With r2SCAN+SOC, we obtain for Sr2RuAlO6 [Fm-3m] (+1.5% biaxial strain in the (001) plane) (remark: not the ground state) a magnetization M of 0.30 Bohr magnetons per atom.
With optB88-vdW, we obtain for full-Heusler AlCo2Cr (+2% biaxial strain in the (001) plane) a magnetization M of 0.75 Bohr magnetons per atom. In the lab, unstrained AlCo2Cr (Fm-3m) shows a saturation moment per atom of 0.325 μB (approximate value, sample possibly site-disordered).
With PBEsol+SOC, we obtain for VMnAs [P4/nmm] a magnetization M of 0.00 Bohr magnetons per atom.
With rVV10, we obtain for Mn2S6Sn [P-3m1, No. 164] (on the lattice of TiMn2S6) a magnetization M of 0.65 Bohr magnetons per atom.
Calculations on CrIr3 [Pm-3m] (+2% uniaxial strain along [111]) with r2SCAN yield a magnetization M of 0.34 Bohr magnetons per atom.
Calculations on eta-Mn3N2 (-1.5% biaxial strain in the (001) plane) with HSE06 yield a magnetization M of 0.00 Bohr magnetons per atom.
With LDA, we obtain for FeNiPt2 [P4/mmm, No. 123] (-2.25% uniaxial strain along [001], other dimensions held) a magnetization M of 1.13 Bohr magnetons per atom.
With SCAN+rVV10, we obtain for Mg3NiO4 [Pm-3m, No. 221] (-1.5% uniaxial strain along [110]) a magnetization M of 0.00 Bohr magnetons per atom.
Calculations on Heusler-type Mn3Si with WC (remark: doubtful) yield a magnetization M of 0.29 Bohr magnetons per atom.
With SOGGA, we obtain for As2Ba2Mn3O2 [I-4m2, No. 119] a magnetization M of 0.47 Bohr magnetons per atom.
With HSE06, we obtain for NiRh2 [Immm, No. 71] (on the lattice of IrRh2) a magnetization M of 1.18 Bohr magnetons per atom.
Calculations on CrGe [P213, No. 198] (+1% biaxial strain in the (001) plane) with rev-vdW-DF2 yield a magnetization M of 0.50 Bohr magnetons per atom.
Calculations on MnFeCo6B4 [Amm2] with rev-vdW-DF2 yield a magnetization M of 0.87 Bohr magnetons per atom.
Calculations on CrMgO6Te [P312, No. 149] with PBEsol+SOC (remark: doubtful) yield a magnetization M of 0.00 Bohr magnetons per atom.
Calculations on Ru2VZr [P4/mmm, No. 123] with HSE06 yield a magnetization M of 0.28 Bohr magnetons per atom.
Calculations on CrFeMn2Sc2 [C2/m, No. 12] with r2SCAN+rVV10 (remark: doubtful: the run may have ended in a false, metastable or unconverged electronic or spin state) yield a magnetization M of 1.67 Bohr magnetons per atom.
With LDA, we obtain for quaternary Heusler CoMnNiSn [F-43m, No. 216] a magnetization M of 1.09 Bohr magnetons per atom. As measured, it has a saturation moment per atom of 1.2 μB (5 K, magnetisation isotherm to 50 kOe).
Calculations on Co5MnNi2 [I4/mmm, No. 139] with r2SCAN yield a magnetization M of 1.76 Bohr magnetons per atom.
With HSE06, we obtain for CsCuF6Fr2 [Fm-3m, No. 225] (on the lattice of Fr2CsAgF6) a magnetization M of 0.20 Bohr magnetons per atom.
Calculations on MnOZr3 [Pm-3m, No. 221] (-2% uniaxial strain along [110]) with r2SCAN yield a magnetization M of 0.55 Bohr magnetons per atom.
With PBEsol, we obtain for Eu3Zn2Ga [P4/mmm] a magnetization M of 3.49 Bohr magnetons per atom.
With LDA+U, we obtain for Sr2MnSnO6 [I4/m] (+1.2% biaxial strain in the (001) plane) a magnetization M of 0.30 Bohr magnetons per atom.
With PBEsol+SOC, we obtain for Fe2NiPd [Cmmm, No. 65] (on the lattice of Fe2PtPd) a magnetization M of 1.68 Bohr magnetons per atom.
With SCAN+rVV10, we obtain for AlCr2Fe [Pmmm, No. 47] (+1.2% biaxial strain in the (001) plane) (remark: doubtful) a magnetization M of 0.37 Bohr magnetons per atom.